Calculated properties

rVV10 predicts that monoclinic Hf1 Se3 in P2_1/m has a volume of 24.4 Å³/atom.
PET-OMat-S (machine-learned potential) predicts that orthorhombic Ba1 Cl2 Eu1 H2 in Imma has a volume of 21.5 Å³/atom.
PET-OMat-S (machine-learned potential) gives orthorhombic Cu2 Ge1 S2 Se1 in Imm2 a volume of 19.9 Å³/atom.
SevenNet-0 (machine-learned potential) predicts that tetragonal Eu1 Ge3 Pd1 in I4mm has a volume of 20.6 Å³/atom.
GGA-PBEsol predicts that monoclinic Ga1 Y3 Zn2 in C2/m has a volume of 21.9 Å³/atom.
r2SCAN meta-GGA gives tetragonal Cr1 W8 in I4/mmm a volume of 15.5 Å³/atom.
PET-OMat-S (machine-learned potential) predicts that tetragonal Sc2 Zn1 in I4/mmm has a volume of 21.1 Å³/atom.
r2SCAN meta-GGA gives V6Mo in P-1 a volume of 13.6 Å³/atom.
r2SCAN+SOC predicts that orthorhombic As2 La3 S1 in Immm has a volume of 28.4 Å³/atom.
r2SCAN meta-GGA gives tetragonal ordered LiMg0.25Zn0.25Cd0.5As in I-42m a volume of 19.5 Å³/atom.
r2SCAN meta-GGA gives orthorhombic C2 Cr4 La1 Lu3 Si4 in Amm2 a volume of 16.1 Å³/atom.
GGA-PBEsol gives cubic Ba2 Mn1 O6 Sr1 in Fm-3m a volume of 14.6 Å³/atom.
PET-OMAD-S (machine-learned potential) gives monoclinic Ag1 Sr2 in C2/m a volume of 37.7 Å³/atom.
GGA-PBEsol gives monoclinic ordered Ba0.5Sr0.5SnZnSb2 in Cm a volume of 29.3 Å³/atom.
GGA-PBEsol predicts that orthorhombic Mo1 O8 Pb3 in Immm has a volume of 14.1 Å³/atom.
r2SCAN meta-GGA gives rhombohedral Ni3 Pd1 Pt1 Zr1 in R3m a volume of 13.6 Å³/atom.
DFT-LDA gives cubic Ag1 Nb3 in Fm-3m a volume of 17.1 Å³/atom.
GGA-PBEsol gives SrCuPtGe2 in I-4m2 a volume of 18.9 Å³/atom.
PET-OMat-S (machine-learned potential) predicts that orthorhombic Al3 Ir2 La1 in Cmcm has a volume of 18.6 Å³/atom.
r2SCAN+D3(BJ) gives orthorhombic ordered In0.8Ga0.2As0.8Sb0.2 in Imm2 a volume of 28.1 Å³/atom.
r2SCAN+D3(BJ)-ATM predicts that NiAs-type NbS has a volume of 15.5 Å³/atom. Experiment gives NbS (P63/mmc) a volume of 15.42 Å³/atom (diffraction).
GGA-PBEsol predicts that monoclinic Au3 In2 Ni1 Pd3 in Cm has a volume of 16.0 Å³/atom.
PET-OMat-S (machine-learned potential) gives monoclinic Ag1 Mn1 O2 in C2/m (remark: not the ground state) a volume of 13.2 Å³/atom.
MACE-MPA-0 (machine-learned potential) gives trigonal Co2 Ni1 Ru3 in P3m1 a volume of 12.7 Å³/atom.
r2SCAN meta-GGA predicts that rhombohedral Al3 Cu4 in R3m has a volume of 13.2 Å³/atom.
r2SCAN+rVV10 predicts that hexagonal Cr1 Rh5 in P-62m has a volume of 13.2 Å³/atom.
r2SCAN+D3(BJ) gives monoclinic Mo1 Nb2 Te6 in C2/m a volume of 26.6 Å³/atom.
GGA-PBEsol predicts that tetragonal Ca1 Ge2 Ni1 Si1 in I4mm has a volume of 17.1 Å³/atom.
GGA-PBEsol predicts that L12 Ni3Fe in Pm-3m has a volume of 10.6 Å³/atom. As measured, it has a volume of 11.14 Å³/atom (diffraction).
MACE-MPA-0 (machine-learned potential) gives monoclinic Bi1 Na1 O8 W2 in C2/m a volume of 14.3 Å³/atom.
GGA-PBEsol predicts that Co2Ni3As2 in Ibam has a volume of 11.4 Å³/atom.
HSE06 hybrid DFT gives monoclinic ordered Mg0.6Zn0.2Hg0.2S0.2Te0.8 in Cm a volume of 30.9 Å³/atom.